Computed values

HSE06 run on CdInPS (space group No. 156), temperature: 300 finished: lattice thermal conductivity along the c axis at 300 K (BTE, HSE06) = 21.37 W/m-K
HSE06 run on Li₂MgSc₄Ge₂Si₆O₂₄ (space group No. 2), temperature: 300 finished: lattice thermal conductivity along the c axis at 300 K (BTE, HSE06) = 7.45 W/m-K
HSE06 run on alpha-GeTe (space group R3m), temperature: 300 finished: lattice thermal conductivity along the c axis at 300 K (BTE, HSE06) = 2.75 W/m-K [lab value: thermal conductivity 4.4 W/(m K)]
HSE06 run on RhIr3S6 (space group R3), temperature: 300 finished: lattice thermal conductivity along the c axis at 300 K (BTE, HSE06) = 35.72 W/m-K
HSE06 run on CaNiCo2O6 (space group Cm), temperature: 300 finished: lattice thermal conductivity along the c axis at 300 K (BTE, HSE06) = 14.57 W/m-K
HSE06 run on WO₂ (tungsten oxide) (space group No. 4), temperature: 300 finished: lattice thermal conductivity along the c axis at 300 K (BTE, HSE06) = 30.81 W/m-K
HSE06 run on NaCuO₂ (sodium copper oxide) (space group No. 12), temperature: 300 finished: lattice thermal conductivity along the c axis at 300 K (BTE, HSE06) = 5.04 W/m-K
HSE06 run on w-BN (space group P63mc), temperature: 300, grain: 20 finished: lattice thermal conductivity along the c axis at 300 K (BTE, HSE06) = 726.34 W/m-K [lab value: BN (P63/mmc): thermal conductivity 4.8 W/(m K) (along c, 295 K, time-domain thermoreflectance)]
HSE06 run on MgGa₂N₂ (magnesium gallium nitride) (space group No. 166), temperature: 300 finished: lattice thermal conductivity along the c axis at 300 K (BTE, HSE06) = 22.76 W/m-K
HSE06 run on In₂AsP (space group No. 115), temperature: 300 finished: lattice thermal conductivity along the c axis at 300 K (BTE, HSE06) = 45.50 W/m-K
HSE06 run on CsTaO3 (space group R-3), temperature: 300 finished: lattice thermal conductivity along the c axis at 300 K (BTE, HSE06) = 0.62 W/m-K
HSE06 run on Cs₄Sr₄(AsO₃)₃(BO₃) (space group No. 146), temperature: 300 finished: lattice thermal conductivity along the c axis at 300 K (BTE, HSE06) = 0.48 W/m-K
HSE06 run on chalcopyrite ZnGeN₂, temperature: 300 finished: lattice thermal conductivity along the c axis at 300 K (BTE, HSE06) = 70.51 W/m-K
HSE06 run on Be2TeSe (space group I-42d), temperature: 300 finished: lattice thermal conductivity along the c axis at 300 K (BTE, HSE06) = 47.53 W/m-K
HSE06 run on BaCu₂O₄ (barium copper oxide) (space group No. 12), temperature: 300 finished: lattice thermal conductivity along the c axis at 300 K (BTE, HSE06) = 1.89 W/m-K
HSE06+D3 run on BS (space group No. 12), temperature: 300 finished: lattice thermal conductivity along the c axis at 300 K (BTE, HSE06) = 50.85 W/m-K